crystal	space group	theory	remark	volume [Å³ per atom]	experiment
PdBa2O4	Cmmm	WC	-	19	-
manganese hexafluorotitanate (MnTiF6)	R-3	PET-OMat-S (machine-learned potential)	-	16	-
Al5CoTi	P4/mmm	EAM (force field)	doubtful: it relaxed to a cell whose proportions differ from the given one's by over 8%	17	-
indium vanadate-V	-	SevenNet-l3i5 (machine-learned potential)	-	11	InVO4 (Cmcm): volume 13.53 Å³/atom (diffraction)